Calculated properties

Formula; Space group; System; observed; Theory; Remark; Result
GaAl2Si2As3; P63mc; (10-10) surface; -; r2SCAN+rVV10; -; surface formation energy 1.17 J/m^2
CuBe18BSe20; P2; -; -; HSE06; -; magnetization M 0.00 μ_B/atom
Cu3TaTe4; P-43m; temperature: 300; -; Boltzmann equation in r2SCAN+rVV10; -; "isotropic average of the lattice thermal conductivity tensor at 300 K (Boltzmann transport, r2SCAN meta-GGA) 5.04 W/(m·K); 300 K lattice thermal conductivity (LTC) in the lowest-κ direction from r2SCAN Boltzmann transport calculations 5.04 W/(m·K); ratio of maximum to minimum directional lattice thermal conductivity at 300 K from the Boltzmann transport equation with the r2SCAN functional 1.00; mean relative phonon linewidth at 300 K (BTE, r2SCAN) 1.05 %; Wigner coherence term as a fraction of the total lattice thermal conductivity at 300 K (r2SCAN, Boltzmann transport) 1.01 %"
Zr2Ni2InBi; I-42d; temperature: 900, bands: hse06, carriers: electrons, doping: 19; -; phonons at Γ and the response to a field (r2SCAN+rVV10); -; "ε_s (AMSET input) 26.7; effective polar-mode energy E_po 30 meV"
Mo2TcSi; P42/mmc; (112)-oriented surface; -; r²SCAN; -; work function Φ 4.27 eV
V2Mn3Fe4Si3; P-3m1; -; -; r²SCAN; the magnetic order is undecided; magnetization M 0.25 μ_B/atom
Zr2NbTe7; I4/mmm; carriers: electrons; -; HSE06 with spin-orbit coupling where it matters, over all directions; -; electron band mass 0.44 m_0
KBa3Ta4O12; Im-3m; -; -; r²SCAN; -; "ΔR between polarizations at 633 nm 0 points; ⟨ε_2^inter⟩ (λ = 800–2500 nm) 0.5; mean absorption cross section per unit volume of a small sphere in water at wavelengths from 700 to 1350 nm 53.9 μm² per μm³; mean absorption cross section per unit volume of a small sphere in water at wavelengths from 400 to 700 nm 6.1 μm² per μm³"
SiB2O5; C2; -; -; r²SCAN; -; magnetization M 0.00 μ_B/atom
NiPd4In5; P4/mmm; -; -; r²SCAN; -; volume per atom 17.0 A^3/atom
Pt7Al3O6; P-3m1; (10-10)-oriented surface; -; r²SCAN; -; surface formation energy 1.63 J/m^2
Lu3SnSe2; Immm; -; -; r²SCAN; -; "mass per unit volume 9.04 g cm⁻³; energy relative to competing phases 43 meV atom⁻¹; atomisation energy per atom 5.01 eV atom⁻¹; DOS at the Fermi level 0.27 per eV per atom"
La2Pd5Au12; R-3m; -; -; isotropic Eliashberg theory in r2SCAN; -; isotropic Eliashberg T_c 0.0 K
IrZnAs; C2/m; -; -; r²SCAN; -; bulk modulus B_0 147 GPa
ZrMo2O8; C2/c; -; volume = 13.00 Å³/atom (diffraction); vdW-DF3-opt2; -; volume per atom 12.6 A^3/atom
YIrTeS2; Pnma; -; -; r²SCAN; -; "shear modulus of elasticity 40 GPa; Young's modulus of elasticity 104 GPa"
ZrRuRhGa; F-43m; -; -; revTPSS; -; formation energy -0.80 eV atom⁻¹
Ga3Al2As5; C2; -; -; HSEsol; -; formation energy -0.51 eV atom⁻¹
FeCo5Ga4; P4/mmm; -; -; r²SCAN; -; volume per atom 11.6 A^3/atom
PaH; Fm-3m; -; -; PBEsol; -; formation energy -0.11 eV atom⁻¹
Ni3H4; Pm-3m; -; -; r²SCAN; -; formation energy -0.02 eV atom⁻¹
BaSnO2S; P4/mmm; -; -; r2SCAN+rVV10; -; "shear modulus of elasticity 69 GPa; Young's modulus of elasticity 171 GPa"
BeIBr; Pna21; -; -; HSE06+D3; -; magnetization M 0.00 μ_B/atom
Fe2O(CO2)F4; P21/c; -; -; r2SCAN+U+rVV10; -; "shear modulus of elasticity 22 GPa; Young's modulus of elasticity 53 GPa"